DFT results

## ferroelectric LiTaO₃ in No. 161
LDA results
enthalpy of formation: -3.15 eV per atom
experiment: formation enthalpy -1416 kJ/mol (rhombohedral, powder, 298 K, oxide melt solution calorimetry with thermochemical cycle)

## (0 0 1)-oriented ScNiAl₂ surface in No. 63, 16.6-Å-thick slab
SevenNet-0 (machine-learned potential) results
surface energy σ: 1.52 J/m2

## pyrite IrO₂, O-site F, substitution level 1/16
r2SCAN results
DOS within ~0.4 eV of EF: 0.600 states/eV per atom

## Mg₄PtSi₂ in No. 166
MS-B86bl results
DOS within ~0.4 eV of EF: 0.340 states/eV per atom